Calculated properties

crystal & space group & theory & remark & ω_max(Γ) [1/cm] & expt. \\
\hline
SrCd4Mg & P4/mmm & DFT (PBEsol) & without LO-TO splitting & 200 & - \\
In2Ga5P7 & R3m & PET-OMat-S+D3(BJ) (machine-learned potential) & without LO-TO splitting & 380 & - \\
Mg2Ru2O7 & Fd-3m & SevenNet-0 (machine-learned potential) & without LO-TO splitting & 689 & - \\
rutile MgF2 & P42/mnm & PBEsol+D3 & without LO-TO splitting & 519 & highest zone-centre phonon = 511.2 cm⁻¹ (rutile, single crystal, 300 K, Raman spectroscopy) \\
Ta7Mo & R-3m & EAM (force field) & without LO-TO splitting & 181 & - \\
MgPb2SnS4 & C2/m & DFT (PBEsol) & without LO-TO splitting & 244 & - \\
Rh2CoAl3 & P4/mmm & PET-OMat-S (machine-learned potential) & without LO-TO splitting & 384 & - \\
NaLiTa2S4 & P-3m1 & DFT (PBEsol) & without LO-TO splitting & 436 & - \\